Computed values

Compound  Symmetry  System  Functional  Remark  Result  measured
GaF3  R-3c  -  BEEF-vdW  -  E_form -2.67 eV/atom  formation enthalpy = -1163 kJ/mol (hexagonal)
Ru₂MnGe  Fm3̄m  -  vdW-DF3-opt2  -  E_form -0.23 eV/atom  -
NiSO₄  Cmcm  -  revPBE  -  E_form -0.95 eV/atom  formation enthalpy = -891 kJ/mol, or -1.54 eV/atom
Sc₂Al  P6₃/mmc  -  DFT-r2SCAN  -  lattice constant c 6.169 Å  a = 4.888, c = 6.166 Å (Ni2In type, powder, X-ray diffraction)
Ba₂YTaO₆  Fm3̄m  -  DFT-r2SCAN  -  unit-cell edge length a 8.458 Å  a = 8.42 Å (laboratory powder X-ray diffraction)
WCl4  C2/m  -  r2SCAN0  -  calculated band gap 2.18 eV  -
EuIrGe₃  I4mm  -  r2SCAN+rVV10  in its own antiferromagnetic order  net magnetic moment μ 0.00 μ_B/atom  saturation moment per atom = 1.4 μB (single crystal, in a saturating field, high-field magnetization)
Ba₂V₂Te₂O₁₁  P2₁/m  based on the r2SCAN crystal structure  PBE0  -  calculated band gap 5.34 eV  -
Ba₄B₁₁O₂₀F  Cmc2₁  based on the r2SCAN crystal structure  CAM-B3LYP  -  calculated smallest valence-to-conduction band separation at the same k-point 9.81 eV  -
In4Se3  Pnnm  -  LAK  -  longitudinal sound velocity 2.86 km s⁻¹; transverse sound velocity 1.69 km s⁻¹; Debye temperature 174 K  longitudinal speed of sound = 3.15 km/s (polycrystal, ultrasonic measurement), transverse speed of sound = 1.81 km/s (polycrystal, ultrasonic measurement), Debye temperature = 198 K (from elastic constants, ultrasonic pulse-echo)
pyrite-type OsTe₂  -  -  vdW-DF2  -  unit-cell edge length a 6.709 Å  a = 6.37 Å (C2 (pyrite type))
K2Zn(CN)4  Fd-3m  -  DFT-PBE  -  elastic modulus C33 24.4 GPa; elastic modulus C44 4.0 GPa; elastic modulus C66 4.0 GPa  -